crystal, symmetry, system, functional, remark, top zone-centre optical mode [cm-1], measured
Cd2 S4 Se1 Zn3, #119, -, PET-MAD-S 1.6 (machine-learned potential), without LO-TO splitting, 314, -
Sc1 Sn1 Te1, #129, P = 1 GPa, DFT-r2SCAN, without LO-TO splitting, 193, -
InAuSn, F-43m, -, DFT-PBEsol, without LO-TO splitting, 115, -
Al3 N1 P2, #156, biaxially strained by -2% in the (0001) plane, DFT-PBEsol, without LO-TO splitting, 667, -
Li2Ga2Se3Te, C2, -, DFT-HSE06, without LO-TO splitting, 336, -
FeCo2In4, I4/mmm, -, DFT-r2SCAN, doubtful; without LO-TO splitting, 243, -
Ba1 Mg1 O2, #129, -, AM05, without LO-TO splitting, 542, -
Ti3InO, Cmmm, -, MACE-MPA-0 (machine-learned potential), without LO-TO splitting, 483, -
BaCaNi, P21/m, -2% uniaxial strain along [100], DFT-r2SCAN, without LO-TO splitting, 181, -
VOCl2Br, C2/m, on the lattice of TaOCl2Br, PET-OMAD-S+D3(BJ) (machine-learned potential), without LO-TO splitting, 446, -
antiperovskite Ca3SnO, #221, -, DFT-r2SCAN, without LO-TO splitting, 305, -
Au1 Pt1 Ru1 Ti1, #47, -, MACE-MPA-0 (machine-learned potential), without LO-TO splitting, 216, -
PdNiGe2Si2, R-3m, -, DFT-PBEsol, without LO-TO splitting, 282, -
yttrium indate (YInO3), #194, -, DFT-r2SCAN, without LO-TO splitting, 633, "YInO3 (P63cm): highest zone-centre phonon 611 cm⁻¹ (powder, 295 K, Raman)"
Cu1 Mo1 Rh1, #44, -, DFT-PBEsol, without LO-TO splitting, 248, -
Cu2 Ge1 La2 Zn1, #187, -, PET-OMat-S (machine-learned potential), without LO-TO splitting, 200, -
Ga2 Ge1 Mg1 N4, #121, -, PET-OMat-S (machine-learned potential), without LO-TO splitting, 680, -
Al3 As4 Ga2 N1, #160, -, PET-OMat-S (machine-learned potential), without LO-TO splitting, 673, -
Rh5Pt, P4/mmm, -, PET-OMAD-S (machine-learned potential), without LO-TO splitting, 232, -
Bi2 Mg2 Sr1, #139, -, DFT-PBEsol, without LO-TO splitting, 241, -
Ca2 Li1 O1 P1, #123, -, PBEsol+D3, without LO-TO splitting, 536, -
silver monobromide (AgBr), #136, -, DFT-r2SCAN, without LO-TO splitting, 154, "AgBr (Fm-3m): highest zone-centre phonon 85 cm⁻¹ (25 K, far-infrared reflection)"
TaPt2SSe5, P3m1, -, r²SCAN+D3(BJ), without LO-TO splitting, 327, -
Ca1 Cu2 Si1 Te4, #121, -, r²SCAN+D4, without LO-TO splitting, 359, -
Al6 Ca1 Pd1, #123, biaxially strained by -2.4% in the (001) plane, SG4, without LO-TO splitting, 404, -
Li2TaBiO6, R3, "+1.5% biaxial strain in the (0001) plane, other dimensions held", DFT-PBEsol, without LO-TO splitting, 754, -
Al2 Hf1 Ti1, #123, -, optB88-vdW, without LO-TO splitting, 299, -
Al1 Cu2 Rh1, #123, -, DFT-PBEsol, without LO-TO splitting, 308, -
Al1 V1 Zn2, #123, cell parameters taken from NbZn2Al, DFT-PBEsol, without LO-TO splitting, 291, -
Al1 Au1 Cd2 Se4, #121, cell parameters taken from AgCd2AlSe4, DFT-HSE06, without LO-TO splitting, 341, -
H4 Na1 Sc1, #63, -, r²SCAN+D3(BJ), without LO-TO splitting, 1513, -
LaAuSi, Pmma, -, PET-OMAD-S (machine-learned potential), without LO-TO splitting, 356, -